[DFT-PBEsol] hexagonal LiIO₃: cell length a = 5.399 Å, unit-cell parameter c = 5.041 Å, density = 4.746 g/cc, mean nearest-neighbour distance = 1.896 Å, shortest interatomic contact = 1.854 Å; vs expt.: a = 5.478, c = 5.17 Å (diffraction), density 4.5 g/cm³ (α, hexagonal, 293 K)
[DFT-PBEsol] cubic TiSrO₃, Ag_Sr center, substitution level 1/8: cell length a = 3.892 Å, average distance from the impurity site to the 12 nearest atoms = 2.798 Å, change in average atomic volume = -0.330 %
[DFT-PBEsol] NiPdGe₂ (space group Pmn2₁, #31): cell length a = 3.514 Å, length of lattice vector b = 5.538 Å, unit-cell parameter c = 5.982 Å, density = 8.854 g/cc, mean nearest-neighbour distance = 2.406 Å, shortest interatomic contact = 2.397 Å
[DFT-PBEsol] Ge (space group I4₁/amd, #141), biaxially strained by +0.5% in the (001) plane: cell length a = 4.042 Å, unit-cell parameter c = 5.664 Å
[DFT-PBE] TaCrMoC3 (space group P3m1), under +1% of biaxial strain in the (0001) plane: cell length a = 3.124 Å, unit-cell parameter c = 7.280 Å
[DFT-PBEsol] Si₄Ge₃C (space group P4̄3m, #215), Al_Si center, x_Al = 25%: cell length a = 5.261 Å, mean shortest interatomic distance from the doping site = 2.036 Å, change in average atomic volume = 1.411 %
[DFT-PBEsol] Co₂IrTa (space group P4/mmm, #123): cell length a = 3.720 Å, unit-cell parameter c = 3.667 Å
[DFT-PBE] ordered PdTeSe₀.₅S₀.₅ (space group Pm, #6): cell length a = 4.959 Å, length of lattice vector b = 3.910 Å, unit-cell parameter c = 6.769 Å
[DFT-PBE] ordered In₀.₅Ga₀.₅As₀.₅Sb₀.₅ (space group P3m1, #156): cell length a = 4.371 Å, unit-cell parameter c = 7.263 Å, density = 5.267 g/cc, mean nearest-neighbour distance = 2.656 Å, mean interatomic distance between gallium and its 4 nearest neighbouring atoms = 2.643 Å, mean interatomic distance between indium and its 4 nearest neighbouring atoms = 2.755 Å
[DFT-PBE] HfGeO4 (space group C2/c), Sb substituting for Hf, 1 in 4: cell length a = 6.953 Å, length of lattice vector b = 10.75 Å, unit-cell parameter c = 4.918 Å, average distance from the impurity site to the 8 nearest atoms = 2.278 Å, change in average atomic volume = 1.966 %
[DFT-PBEsol] rutile GeO2 (space group P42/mnm), Ga substituting for Ge, 1 in 8: cell length a = 4.445 Å, unit-cell parameter c = 2.897 Å, average distance from the impurity site to the 6 nearest atoms = 1.952 Å, change in average atomic volume = 1.243 %
[DFT-PBE] ordered WGe₀.₅Si₁.₅ (space group Amm2, #38): cell length a = 4.607 Å, length of lattice vector b = 4.611 Å, unit-cell parameter c = 7.971 Å, density = 10.29 g/cc, mean nearest-neighbour distance = 2.627 Å, shortest interatomic contact = 2.605 Å
[DFT-PBEsol] fluorite CdF₂ (space group Fm3̄m, #225): cell length a = 5.396 Å, density = 6.358 g/cc, mean nearest-neighbour distance = 2.337 Å, mean interatomic distance between cadmium and its 8 nearest neighbouring atoms = 2.337 Å; vs expt.: a = 5.411 Å (fluorite), density 6.351 g/cm³ (CaF2 type, powder, 303 K, X-ray diffraction)
[DFT (LDA)] PbI₂, two-dimensional crystal: cell length a = 4.455 Å, mean nearest-neighbour distance = 3.178 Å, out-of-plane distance between the outermost atoms = 3.732 Å, mean interatomic distance between iodine and its 3 nearest neighbouring atoms = 3.178 Å
[DFT (LDA)] CoIr (space group R3̄m, #166): cell length a = 2.616 Å, unit-cell parameter c = 12.31 Å, density = 17.15 g/cc, mean nearest-neighbour distance = 2.547 Å, shortest interatomic contact = 2.547 Å
[DFT (r2SCAN)] BiNa₃O₄ (space group P2/c, #13): cell length a = 5.827 Å, length of lattice vector b = 6.668 Å, unit-cell parameter c = 5.652 Å; vs expt.: a = 5.871, b = 6.696 Å (diffraction, on the paper's own axes)
[DFT-PBE] wurtzite InSb, Pb_In center, x_Pb = 25%: cell length a = 4.723 Å, unit-cell parameter c = 7.925 Å, average distance from the impurity site to the 4 nearest atoms = 3.030 Å, change in average atomic volume = 4.801 %
[PBE+D3(BJ)] PtZrS₂Se₂ (space group P3̄m1, #164), Sb_Se center (next to 3 Zr), substitution level 1/16: cell length a = 3.658 Å, unit-cell parameter c = 21.71 Å, average distance from the impurity site to the 3 nearest atoms = 2.920 Å, change in average atomic volume = -0.122 %
[PBE+D3(BJ)] CuSb2GaSe5 (space group P3m1): cell length a = 3.894 Å, unit-cell parameter c = 15.30 Å, density = 6.380 g/cc, mean nearest-neighbour distance = 2.694 Å, average interlayer spacing = 15.30 Å
[DFT-PBE] SnHg₂Se₄ (space group C2, #5): cell length a = 8.386 Å, length of lattice vector b = 11.97 Å, unit-cell parameter c = 5.929 Å, density = 6.589 g/cc, mean nearest-neighbour distance = 2.628 Å, mean interatomic distance between tin and its 4 nearest neighbouring atoms = 2.591 Å; vs expt.: SnHg2Se4 (thiogallate (defect chalcopyrite), I-4): density 7.03 g/cm³ (directly measured density)
[DFT-PBEsol] Al₆Sb₅As (space group Pm, #6), Te_Sb center (site 2 of 5), substitution level 1/10: cell length a = 7.486 Å, length of lattice vector b = 4.320 Å, unit-cell parameter c = 10.49 Å, average distance from the impurity site to the 4 nearest atoms = 2.744 Å, change in average atomic volume = 0.237 %
[PBE+D3(BJ)] ordered W₀.₅Mo₀.₅S₁.₇₅Se₀.₂₅ (space group P3m1, #156), Br_Se center, substitution level 1/4: cell length a = 3.164 Å, unit-cell parameter c = 24.41 Å, average distance from the impurity site to the 3 nearest atoms = 2.622 Å, change in average atomic volume = 0.018 %
[DFT-PBEsol] ScBAl₂N₄ (space group P4̄2m, #111): cell length a = 4.390 Å, unit-cell parameter c = 4.167 Å, density = 3.428 g/cc, mean nearest-neighbour distance = 1.767 Å, mean interatomic distance between boron and its 4 nearest neighbouring atoms = 1.657 Å
[DFT-PBE] GaScCu₂O₄ (space group P3̄m1, #164), Sn_Sc center, substitution level 1/4: cell length a = 3.165 Å, unit-cell parameter c = 11.59 Å, average distance from the impurity site to the 6 nearest atoms = 2.154 Å, change in average atomic volume = 2.229 %
[DFT (r2SCAN)] Zn₂SrSb₂ (space group P3̄m1, #164), Se_Sb center, substitution level 1/12: cell length a = 4.529 Å, unit-cell parameter c = 7.614 Å, average distance from the impurity site to the 4 nearest atoms = 2.766 Å, change in average atomic volume = -0.615 %
[DFT-PBE] SnO2 (space group P3221): cell length a = 5.466 Å, unit-cell parameter c = 6.381 Å, density = 4.547 g/cc, mean nearest-neighbour distance = 1.971 Å, shortest interatomic contact = 1.971 Å; vs expt.: SnO2 (tetragonal, P42/mnm): density 7 g/cm³
[DFT-PBEsol] In2AlN3 (space group P3m1): cell length a = 3.377 Å, unit-cell parameter c = 8.366 Å
[DFT-PBEsol] ordered Ge₀.₇₅Si₀.₂₅ (space group P6₃mc, #186): cell length a = 3.964 Å, unit-cell parameter c = 13.02 Å
[r²SCAN+rVV10] GeBi4Te7 (space group P-3m1), Si substituting for Bi (site 2 of 2), 1 in 12: cell length a = 4.333 Å, unit-cell parameter c = 24.18 Å, average distance from the impurity site to the 6 nearest atoms = 2.985 Å, change in average atomic volume = -1.623 %
[DFT-PBEsol] ordered In₀.₅GaAl₀.₅O₃ (space group R3, #146), Hg_In center, substitution level 1/4: cell length a = 5.082 Å, unit-cell parameter c = 13.62 Å, average distance from the impurity site to the 6 nearest atoms = 2.286 Å, change in average atomic volume = 0.723 %
[DFT (r2SCAN)] Sn2CGe (space group P-4m2), In substituting for Sn, 1 in 16: cell length a = 3.905 Å, unit-cell parameter c = 5.730 Å, average distance from the impurity site to the 4 nearest atoms = 2.455 Å, change in average atomic volume = -0.197 %
[DFT-PBE] Ni₃CoSi₄ (space group R3, #146), Al_Si center (next to 1 Co, 6 Ni and 6 Si), x_Al = 25%: cell length a = 6.328 Å, unit-cell parameter c = 7.936 Å, average distance from the impurity site to the 13 nearest atoms = 2.592 Å, change in average atomic volume = 1.642 %